Computed values

Crystal & Symmetry & Case & Method & Remark & Result & experimental value \\
\hline
C$_{14}$H$_{12}$N$_2$S$_4$ & No. 2 & at 8 GPa & rev-vdW-DF2 & - & calculated lowest direct bandgap 0.449 eV & - \\
WGeO$_4$ & No. 113 & - & MACE-MPA-0 (machine-learned potential) & - & volume 11.0 Å³ per atom & - \\
In$_2$Au & No. 62 & - & PET-MAD-S 1.6 (machine-learned potential) & - & volume 22.5 Å³ per atom & In2Au (Fm-3m): volume = 22.91 Å³/atom (diffraction) \\
Nb$_6$HfC$_2$N$_5$ & No. 44 & at 16 GPa & hybrid DFT (HSE06) & - & calculated bandgap 0.00 eV & - \\
AuAg2Te2 & C2/m & -2.4% biaxial strain in the (010) plane & hybrid DFT (HSE06) & - & calculated bandgap 0.00 eV & - \\
Al$_2$Li$_2$SeTe$_3$ & No. 5 & - & SG4 & - & hole conductivity effective mass (directional harmonic mean) 0.442 m0 & - \\
Pd3Si & Pm-3m & - & DFT (r2SCAN) & - & stiffness matrix element C44 86.19 GPa; Poisson's ratio (Voigt–Reuss–Hill average) 0.342; longitudinal wave velocity of the polycrystalline aggregate 5.313 km s⁻¹; polycrystalline shear wave velocity 2.603 km s⁻¹; Debye characteristic temperature from elastic data 359.7 K & - \\
Ni$_7$Ge & No. 25 & - & MACE-MPA-0 (machine-learned potential) & without LO-TO splitting & highest phonon wavenumber at q = 0 (without LO–TO splitting) 277 1/cm & - \\